stannite ZnAg2GeS4 | HSE06 hybrid DFT | atomic volume 22 Å³/atom
ordered Ta0.75Nb0.25Al in No. 6 | DFT (PBEsol) (remark: without LO-TO splitting) | ω_max(Γ) 348 1/cm
Cd5CoLa in No. 123, lattice parameters set to LaCoIn5 values | WC | net magnetic moment μ 0.2 Bohr magnetons per atom
Ta3W2Mo in P2/m | r2SCAN meta-GGA | lowest optical phonon frequency at Γ (imaginary shown as negative) 100.7 1/cm
TiO2 (anatase) | BEEF-vdW (remark: without LO-TO splitting) | ω_max(Γ) 597 1/cm [measured: highest zone-centre phonon = 639 cm⁻¹ (anatase, powder, Raman)]
AlRuSc2 in No. 225 | WC | near-Fermi-level density of states (DOS, window half-width ≈ 0.2 eV) 0.551 states/eV per atom | avg. Fermi velocity vF 4.691 10⁵ m/s
In4PAs2Sb in P-4m2 | GFN1-xTB (tight binding) | atomic volume 29 Å³/atom
Ag2BaSiS3Se in No. 8 | HLE16 | ⟨ε∞⟩ 4.613 | orientationally averaged refractive index in the long-wavelength limit 2.148
Hf5TiS6 in P-62m, -1% biaxial strain in the (0001) plane | DFT-LDA | atomic volume 16 Å³/atom
CaTlSbBr6 in P312 | DFT (PBEsol) | bulk elastic modulus 15 GPa
Al2GaScN4 in No. 65, at a pressure of 12 GPa | PET-OMat-S (machine-learned potential) | atomic volume 9 Å³/atom
PtRhIrTi in No. 47, ε_[100] = -1.5%, uniaxial | DFT (PBEsol) | near-Fermi-level density of states (DOS, window half-width ≈ 0.2 eV) 0.466 states/eV per atom | avg. Fermi velocity vF 5.516 10⁵ m/s | strain energy 3.108 meV/atom | axial stress under uniaxial loading (tensile positive) -4.763 GPa
Al2SrC2 in No. 164 | LDA (VWN)+SOC | me* 0.35 m₀
Na4H3F in No. 139 | SevenNet-0 (machine-learned potential) | elastic stiffness constant C44 16.74 GPa | Poisson's ratio from the Hill-averaged bulk and shear moduli 0.204 | longitudinal acoustic velocity (polycrystalline average) 5.089 km s⁻¹ | isotropic aggregate VS 3.103 km s⁻¹ | ΘD (elastic) 426.9 K
NiMn2Cr in No. 225, (001) plane strained biaxially by +3.6%, remaining dimensions unchanged | r2SCAN meta-GGA | near-Fermi-level density of states (DOS, window half-width ≈ 0.2 eV) 0.438 states/eV per atom | avg. Fermi velocity vF 2.125 10⁵ m/s | spin polarization near EF 75.01 % | maximum local spin moment 3.910 μ_B | strain energy 2.344 meV/atom | average in-plane stress (σxx + σyy)/2 (tensile > 0) 0.745 GPa
BaIn2 in Imma, -0.75% biaxial strain in the (001) plane | HSE06 hybrid DFT | calculated electronic band gap 0.0 eV